Simulation summary

| formula | symmetry | system | theory | result | measured |
|---|---|---|---|---|---|
| ordered ZnS0.25Se0.5Te0.25 | Pmm2 | - | GGA-PBEsol | unit-cell edge length a 4.025 Å; cell length b 4.028 Å; lattice parameter c 11.31 Å | - |
| GaAlO3 | R-3 | - | GGA-PBE | unit-cell edge length a 4.932 Å; lattice parameter c 13.41 Å | - |
| Ta3VW2N6 | Pmm2 | oxygen on the nitrogen site (next to 4 Ta and 2 W), 16.7% O doping | r²SCAN | unit-cell edge length a 2.893 Å; cell length b 8.631 Å; lattice parameter c 4.988 Å; doped-site bond distance d_avg, averaged over the 6 nearest neighbours 2.265 Å; volume change per atom 0.907 % | - |
| orthorhombic iron tetraboride | - | phosphorus on the boron site (6-fold site), 12.5% P doping | GGA-PBEsol | unit-cell edge length a 5.091 Å; cell length b 5.494 Å; lattice parameter c 2.969 Å; d_avg (doped site to nearest atom) 1.898 Å; volume change per atom 15.30 % | - |
| ordered AlP0.2As0.8 | R3m | - | GGA-PBE | unit-cell edge length a 4.021 Å; lattice parameter c 49.24 Å; density ρ 3.364 g/cm3; ⟨dNN⟩ 2.450 Å; closest atom–atom distance 2.388 Å | - |
| Ti5CN4 | R-3m | Zr substituting for Ti (site 1 of 3), 20% Zr | GGA-PBEsol | unit-cell edge length a 3.039 Å; lattice parameter c 37.26 Å; doped-site bond distance d_avg, averaged over the 6 nearest neighbours 2.232 Å; volume change per atom 5.431 % | - |
| manganese aluminium boride MAB phase | - | - | GGA-PBE | unit-cell edge length a 2.891 Å; cell length b 11.08 Å; lattice parameter c 2.829 Å | a = 2.918, b = 11.038, c = 2.893 Å (orthorhombic Fe2AlB2-type MAB phase, single crystal, on the paper's own axes) |
| ordered CdS0.5Te0.5 | P3m1 | antimony on the sulfur site, doped with 16.7% antimony, biaxially strained by +3% in the ordered crystal's own (0001) plane | GGA-PBEsol | unit-cell edge length a 4.477 Å; lattice parameter c 7.057 Å; doped-site bond distance d_avg, averaged over the 4 nearest neighbours 2.782 Å; volume change per atom 1.387 % | - |
| Sr3CaSi8 | R32 | - | r²SCAN | unit-cell edge length a 9.165 Å; lattice parameter c 11.30 Å | - |
| GeSSe | P3m1 | Sb substituting for Se, 1 in 9 | PBE+D3(BJ) | unit-cell edge length a 3.522 Å; lattice parameter c 6.140 Å; doped-site bond distance d_avg, averaged over the 3 nearest neighbours 2.623 Å; volume change per atom 5.905 % | - |
| Pt2Ni2SiGe3 | Pm | - | r²SCAN | unit-cell edge length a 5.494 Å; cell length b 3.566 Å; lattice parameter c 5.986 Å | - |
| ordered Mg0.25Cd0.25Hg0.5Te | Pmm2 | - | r²SCAN | unit-cell edge length a 4.639 Å; cell length b 9.271 Å; lattice parameter c 6.510 Å; density ρ 6.216 g/cm3; ⟨dNN⟩ 2.819 Å; average nearest-neighbor distance around Hg (CN = 4) 2.849 Å | - |
| TaMoS4 | P-3m1 | antimony on the tantalum site, 1/6 substitution | PBE+D3(BJ) | unit-cell edge length a 3.251 Å; lattice parameter c 24.04 Å; doped-site bond distance d_avg, averaged over the 6 nearest neighbours 2.621 Å; volume change per atom 1.468 % | - |
| M'-yttrium orthotantalate | - | - | GGA-PBE | unit-cell edge length a 5.148 Å; cell length b 5.539 Å; lattice parameter c 5.335 Å; density ρ 7.335 g/cm3; ⟨dNN⟩ 1.991 Å; ∠(a, c) of the conventional cell 96.46 degrees | a = 5.109, c = 5.296 Å (powder, synchrotron X-ray diffraction, on the paper's own axes); YTaO4 (M' monoclinic, P2/c): density = 7.55 g/cm³ (lightly doped phosphor) |
| BiTeI | P63mc | S substituting for I, 1 in 8 | r2SCAN+D3(BJ) | unit-cell edge length a 4.329 Å; lattice parameter c 13.98 Å; doped-site bond distance d_avg, averaged over the 3 nearest neighbours 2.781 Å; volume change per atom -2.139 % | - |
| NbP | I41md | As substituting for P, 1 in 18 | GGA-PBEsol | unit-cell edge length a 3.326 Å; lattice parameter c 11.30 Å; doped-site bond distance d_avg, averaged over the 6 nearest neighbours 2.568 Å; volume change per atom 0.566 % | - |